Computed values

GaAl3P2Sb2 (space group R3m) was studied in PBE, where its volume equals 25.4 Å³/atom.
WTaTe4 (space group P-6m2) was studied in rev-vdW-DF2, where its volume equals 26.2 Å³/atom.
In the lab, Sr2Pd2In (C2/c) shows a volume of 25.54 Å³/atom (diffraction). Within r²SCAN, monoclinic Sr₂Pd₂In (space group C2/c) is found to have a volume of 25.7 Å³/atom.
CuAlNF (space group P3m1) was studied in r²SCAN, where its volume equals 11.7 Å³/atom.
Within PBEsol, Ti2CdN2 (space group P4mm) (at 10 GPa) is found to have a volume of 14.5 Å³/atom.
Within PBEsol, orthorhombic KScHf₂O₆ (space group Amm2) (at 15 GPa) is found to have a volume of 12.4 Å³/atom.
NaLiNb2O6 (space group R3) (-2% uniaxial strain along [0001]) was studied in PET-OMAD-S+D3(BJ) (machine-learned potential), where its volume equals 11.0 Å³/atom.
Within r²SCAN, monoclinic Ga₂NAs (space group Cm) is found to have a volume of 16.5 Å³/atom.
Within PET-MAD-S 1.6 (machine-learned potential), HfZrO4 (space group P-4m2) (+3.6% uniaxial strain along [001]) is found to have a volume of 11.5 Å³/atom.
Within r²SCAN+rVV10, hexagonal PdC₆ (space group P6/mmm) is found to have a volume of 9.6 Å³/atom.
Within CHGNet 0.3.0+D3(BJ) (machine-learned potential), cubic EuBaHfTiO₆ (space group F4̄3m) (-2% biaxial strain in the (001) plane) is found to have a volume of 13.0 Å³/atom.
Within PBEsol+U, tetragonal LiLaV₂O₇ (space group I4̄m2) (+2% uniaxial strain along [110]) is found to have a volume of 11.7 Å³/atom.
GeSiCSn (space group Pmm2) was studied in PBEsol, where its volume equals 17.8 Å³/atom.
Within LDA, rhombohedral TaWRh₃Cu (space group R3m) is found to have a volume of 14.1 Å³/atom.
CdIn2GeO6 (space group P-6m2) (at 8 GPa) was studied in PET-OMat-S (machine-learned potential), where its volume equals 12.8 Å³/atom.
Within PBEsol, InGa2As3 (space group Pm) (Pm order with 44% unlike pairs) is found to have a volume of 24.5 Å³/atom.
trigonal TaTi₃Se₈ (space group P3̄m1) (+2.4% biaxial strain in the (0001) plane) was studied in GFN1-xTB (tight binding) (remark: doubtful: it relaxed to a cell whose proportions differ from the given one's by over 8%), where its volume equals 19.7 Å³/atom.
Within PBEsol, tetragonal Cd₂SeTe (space group P4/mmm) is found to have a volume of 24.8 Å³/atom.
monoclinic BaNi₂As₂ (space group C2/m) (-1.2% biaxial strain in the (001) plane) was studied in PET-OMAD-S (machine-learned potential), where its volume equals 19.1 Å³/atom.
orthorhombic TiTaC₂ (space group Pmmn) was studied in r²SCAN, where its volume equals 10.6 Å³/atom.
Within PET-OMat-S (machine-learned potential), Al2NP (space group R-3m) (+0.75% uniaxial strain along [1-100]) is found to have a volume of 12.0 Å³/atom.
orthorhombic Ru₂CoCu (space group Pmmm) (+3% biaxial strain in the (001) plane) was studied in MACE-MPA-0 (machine-learned potential), where its volume equals 13.0 Å³/atom.
In the lab, InP (F-43m) shows a volume of 25.27 Å³/atom (diffraction). Within PET-OMat-S (machine-learned potential), wurtzite InP is found to have a volume of 26.4 Å³/atom.
Within rigid-ion Morse (force field), tetragonal SnGeO₄ (space group I4₁md) (+3% biaxial strain in the (001) plane) is found to have a volume of 11.2 Å³/atom.
Within MACE-MPA-0 (machine-learned potential), trigonal MgCu₃O₄ (space group P3m1) is found to have a volume of 11.8 Å³/atom.
Within rigid-ion Morse (force field), orthorhombic BaSrTi₂O₆ (space group Imm2) (remark: doubtful) is found to have a volume of 12.5 Å³/atom.
Within LDA, SnC3Si (space group R3m) is found to have a volume of 11.5 Å³/atom.
Within PET-OMAD-S (machine-learned potential), monoclinic ScGa₂AlO₆ (space group Cm) (at 3 GPa) is found to have a volume of 10.0 Å³/atom.
orthorhombic HfZrW₂Re₂ (space group Imm2) was studied in PBEsol, where its volume equals 17.5 Å³/atom.
Within PBEsol, stannite Cu₂ZnGeTe₄ (at 4 GPa) is found to have a volume of 25.1 Å³/atom.
When TiC (Fm-3m) is measured, the volume is 10.13 Å³/atom (diffraction). Within PBE, rock-salt TiC is found to have a volume of 10.2 Å³/atom.
Within PBEsol, rhombohedral GdB₃C₃ (space group R3m) is found to have a volume of 9.7 Å³/atom.